compound & space group & case & experimental value & method & remark & result \\
\hline
AlInO₃ & R3m & - & - & SevenNet-0+D3(BJ) (machine-learned potential) & - & formation energy -1.99 eV per atom \\
ordered AlP₀.₂₅As₀.₇₅ & P4̄3m & uniaxial strain ∥ [001]: -2% & - & r²SCAN & - & computed band gap 1.56 eV \\
LiInO & P4/mmm & ε_biax = +1.5% in the (001) plane, all other strains zero & - & LDA & - & lowest optical phonon at the zone centre (negative if imaginary) 73.48 cm⁻¹ \\
cubic AlP & - & - & - & GFN1-xTB (tight binding) & - & volume 21.5 Å³ per atom \\
InMgTe₂I & P2/m & - & - & GGA-PBE & - & formation energy -0.53 eV per atom \\
SnPbO₂ & - & ultrathin sheet, uniaxial ΔL/L_0 = +2% along the in-plane direction orthogonal to a shortest lattice vector & - & HSE06 & - & electron affinity 1.93 eV \\
YSiGeTaO₈ & I4̄m2 & - & - & SevenNet-0 (machine-learned potential) & - & bulk modulus 182 GPa \\
ordered Ge₀.₂₅Si₀.₇₅O₂ & C2/m & (100) plane strained biaxially by +1% & - & HSE06@PBE & - & computed smallest direct gap 5.332 eV \\
TaS₂ & - & ultrathin sheet, lattice fixed to that of TaSe₂ & - & GGA-PBE & - & lowest optical phonon at the zone centre (negative if imaginary) 179.6 cm⁻¹ \\
Ba2YNbO6 & Fm-3m & -4.5% uniaxial strain along [111] & unstrained Ba2YNbO6 (Fm-3m): highest zone-centre phonon 806 cm⁻¹ (powder, Raman) & GGA-PBEsol & without LO-TO splitting & highest zone-center phonon 823 cm⁻¹ \\
Al₂ScN₃ & P3m1 & ε_biax = +2% in the (0001) plane, all other strains zero & - & GGA-PBEsol & - & lowest optical phonon at the zone centre (negative if imaginary) 128.0 cm⁻¹; mean electronic relative permittivity 5.677 \\
ordered CdS₀.₅Te₀.₅ & P3m1 & ε_biax = +4.5% in the (0001) plane, all other strains zero & - & MACE-MPA-0 (machine-learned potential) & - & energy relative to the unstrained cell 31.45 meV/atom; mean in-plane stress, positive in tension 3.203 GPa \\
B₆O & R3̄m & - & a = 5.385, c = 12.32 Å (rhombohedral, alpha-boron related, hexagonal setting, powder X-ray diffraction), density 2.601 g/cm³ & GGA-PBEsol & - & lattice constant a 5.370 Å; lattice constant c 12.26 Å; density 2.631 g/cm³; mean distance to the nearest neighbour 1.575 Å; shortest distance from O to its first shell of neighbours 1.487 Å; longest distance from O to its first shell of neighbours 1.487 Å \\
ordered AlSb₀.₅As₀.₅ & R3m & - & - & GGA-PBEsol & - & electron effective mass 0.10 electron masses \\
Sn₂CuAu & Pnnm & uniaxial strain ∥ [010]: -2% & - & r²SCAN & - & volume 20.8 Å³ per atom \\
Fe3Co2Ni & P4/mmm & - & - & LDA & - & density of states within about 0.2 eV of the Fermi level 1.091 states/eV per atom; spin polarisation near the Fermi level -74.59 %; largest spin moment on one atom 2.704 μB \\